Computed values

huntite-type gadolinium ferroborate by revPBE+D3 (remark: D3 may have made this false) -> volume 10.2 Å³/atom; vs experimental value: volume = 9.87 Å³/atom (297 K, diffraction)
cubic lutetium sesquioxide by MS2 -> formation energy -3.58 eV/atom; vs experimental value: formation enthalpy = -3.927 eV/atom (298 K, combustion calorimetry)
sulvanite (Cu3VS4), based on the r2SCAN crystal structure by r2SCAN0 -> calculated least direct gap 3.21 eV
Cs3Nb2AsSe11 (Cc, no. 9), r2SCAN+rVV10 optimized structure by G0W0@r2SCAN, plus r2SCAN's shift by spin-orbit coupling -> calculated band gap 2.38 eV
Nowotny–Juza lithium zinc phosphide by optB88-vdW -> formation energy -0.61 eV/atom
cyanospinel dipotassium tetracyanozincate by vdW-DF2 -> formation energy -0.34 eV/atom; vs experimental value: formation enthalpy = -100 kJ/mol (298 K)
chalcopyrite cadmium tin diphosphide by PBEsol -> lattice constant a 5.887 Å, lattice constant c 11.562 Å; vs experimental value: a = 5.901, c = 11.514 Å (chalcopyrite, 298 K)
B2 YCu by HSE06+D3 -> lattice constant a 3.417 Å; vs experimental value: a = 3.476 Å